Au₄Ni₃ [I4/mmm] by PET-OMat-S (machine-learned potential) → cell volume per atom 14.8 Å³/atom
WRh4 [I4/m] by r2SCAN → cell volume per atom 14.1 Å³/atom
YCrCo6 [P4/mmm] by r2SCAN (remark: doubtful) → cell volume per atom 12.8 Å³/atom
Hf5Hg4Al [P4/mmm] by r2SCAN → density of states N(E) averaged over approximately EF ± 0.2 eV 0.772 states/eV per atom
BiNiPd₆ [P4/mmm], uniaxial ε_[001] = +2%, ε⊥ = 0 by LDA → magnetization M 0.13 μB/atom
C₂H₅N₁₁O₂ [P1̄], P = 3 GPa by rVV10 (remark: doubtful) → hole effective mass mh* harmonically averaged over directions 8.461 m_e
Zr₄HfCN₄ [R3m] by PBEsol → density 8.521 g/cm³, mean nearest-neighbour (NN) spacing 2.266 Å, a-axis lattice constant 3.233 Å, unit cell dimension c 39.50 Å, avg. NN distance at the Zr site (6 neighbors) 2.295 Å
Li2NiBr5 [Cm], -0.8% biaxial strain in the (010) plane by PET-OMat-S (machine-learned potential) → elastic strain energy 0.183 meV/atom, ⟨σ∥⟩ (tension positive) -0.139 GPa
H₂V₂O₅ [C2/m] by OFR2 → computed electronic band gap 0.00 eV; vs experiment: H2V2O5 (C2/m): optical gap 1.2 eV (nanostructure, absorption onset from reflectance)
VTaMo₂Se₈ [Pmm2] by rVV10 → magnetization M 0.05 μB/atom
ordered Hf₀.₂₅Zr₀.₇₅O₂ [P1], (001) plane strained biaxially by -0.75% by HSE06@PBE → computed electronic band gap 5.93 eV
Ru₃ScZr₂ [Immm] by PBEsol → cell volume per atom 16.9 Å³/atom
Pd₂Ir₇ [P6̄2m], using the Ni₇Pd₂ cell parameters by MGGAC → density of states N(E) averaged over approximately EF ± 0.2 eV 0.964 states/eV per atom
Mn₄Ti₆ZrHf [I4/mmm], P = 5 GPa by HSE06 (remark: doubtful: the average over energy may be far from the value at the Fermi level itself, and can even change the other way) → density of states N(E) averaged over approximately EF ± 0.4 eV 0.598 states/eV per atom
A7 Sb by r2SCAN+D3(BJ) → a-axis lattice constant 4.331 Å, unit cell dimension c 11.25 Å, density 6.637 g/cm³, mean nearest-neighbour (NN) spacing 2.918 Å, minimum first-shell coordination distance d_min of Sb 2.918 Å, longest Sb–neighbour distance in the first coordination sphere 2.918 Å; vs experiment: a = 4.308, c = 11.274 Å, density 6.62 g/cm³ (as-cast)
Cu₃SrBa₂As₃ [R32], ordered R32 structure with 67% unlike-atom pairs by r2SCAN → density of states N(E) averaged over approximately EF ± 0.4 eV 0.226 states/eV per atom